1. IrAlH6 (P312): r2SCAN meta-GGA V/N 10.3 Å^3/atom
2. VSbP (Cm, #8): r2SCAN+rVV10 V/N 18.9 Å^3/atom
3. GaSrO (R-3m, #166): r2SCAN meta-GGA V/N 19.2 Å^3/atom
4. FeMoCa (Pmmn, #59): r2SCAN meta-GGA V/N 23.5 Å^3/atom
5. Mn7Se8 (P-4m2): r2SCAN meta-GGA V/N 25.0 Å^3/atom
6. RuInO3 (P2_1/c, #14): r2SCAN meta-GGA V/N 11.4 Å^3/atom
7. PdFeSi (Pnma, #62): r2SCAN meta-GGA V/N 13.0 Å^3/atom
8. Nb3Li2O3 (Cm, #8): r2SCAN meta-GGA V/N 11.1 Å^3/atom
9. MoTi (Pm-3m, #221): r2SCAN meta-GGA V/N 15.7 Å^3/atom
10. BeSnBi2 (P4/nmm): r2SCAN+rVV10 V/N 26.8 Å^3/atom
11. Al4As2Se3 (Cmc21): r2SCAN+rVV10 V/N 24.1 Å^3/atom
12. AlTiTaO6 (Pnc2): r2SCAN meta-GGA V/N 10.1 Å^3/atom
13. BeGeO3 (Cmcm, #63): r2SCAN meta-GGA V/N 8.8 Å^3/atom
14. GdScO3 (Pnma): r2SCAN meta-GGA V/N 12.5 Å^3/atom; vs lab value: volume 12.47 Å³/atom (diffraction)
15. Ni3EuN3 (R-3, #148): r2SCAN meta-GGA V/N 13.1 Å^3/atom
16. RhSbTeO6 (P31c, #159): r2SCAN+rVV10 V/N 12.0 Å^3/atom
17. Ge2N (P-3m1): r2SCAN meta-GGA V/N 16.0 Å^3/atom
18. MoNbZrN5 (C2/m, #12): r2SCAN meta-GGA V/N 13.3 Å^3/atom
19. CaAuSb (P63mc): r2SCAN+rVV10 V/N 24.4 Å^3/atom; vs lab value: CaAuSb (P63/mmc): volume 23.85 Å³/atom (diffraction)
20. Y3B2 (P21/m): r2SCAN meta-GGA V/N 20.2 Å^3/atom
21. ScGaSb2 (P3m1): r2SCAN+rVV10 V/N 26.8 Å^3/atom
22. ZrAsTe (Immm): r2SCAN+rVV10 V/N 22.8 Å^3/atom
23. RuCu (C2/m): r2SCAN meta-GGA V/N 12.5 Å^3/atom
24. BaBF5 (P2_1, #4): r2SCAN meta-GGA V/N 13.5 Å^3/atom